Calculated properties

[HSE] ordered TlAlS0.5Se1.5 [P3m1]: computed direct band gap = 1.425 eV
[DFT-LDA] SnZnHgSe2S2 [C2]: computed direct band gap = 0.737 eV
[GW (G0W0@PBEsol)] In3GaSe4 [P3m1]: computed direct band gap = 0.872 eV
[HSE06@PBE] HfGe3Si2N8 [Pm]: computed direct band gap = 3.594 eV
[HSE06@PBE] OII-HfO2, -1.5% isotropic strain within the (100) plane: computed direct band gap = 4.976 eV; vs expt.: unstrained HfO2 (monoclinic, P21/c): smallest direct gap = 5.61 eV (powder, 300 K, diffuse reflectance)
[HSE06@PBE] YAgCs2Cl6 [Fm-3m], ε_[001] = +3%, uniaxial: computed direct band gap = 5.805 eV
[AM05] SnK2Cl6 [Fm-3m]: computed direct band gap = 2.264 eV
[PBE0@PBE] ordered In0.5Ga0.5S [P63mc]: computed direct band gap = 2.564 eV
[HSE06@PBE] CdS [P63mc]: computed direct band gap = 1.924 eV; vs expt.: CdS (sphalerite, F-43m): band gap = 2.4 eV
[r²SCAN] ordered Zr0.5Ti0.5Cl4 [P2], +1.5% isotropic strain within the (001) plane: computed direct band gap = 2.873 eV
[GW (G0W0@PBE)] TiSi2GeO8 [P-1]: computed direct band gap = 3.844 eV
[HSE03] rock-salt NaBr [Fm-3m]: computed direct band gap = 5.176 eV; vs expt.: band gap = 7.1 eV
[DFT-LDA] ordered Sc0.5In0.25Ga0.125Al0.125N [Cm]: computed direct band gap = 0.952 eV
[HSE06@PBE] CaSrZr2O6 [P4/mmm]: computed direct band gap = 5.588 eV
[HSE03] SiO2 [P3121], at 9 GPa: computed direct band gap = 7.983 eV; vs expt.: SiO2 (P42/mnm) at ambient pressure: optical gap = 8.75 eV (single crystal, 290 K, optical absorption threshold)
[HSEsol] Na2O [Pn-3m], at 2 GPa: computed direct band gap = 1.882 eV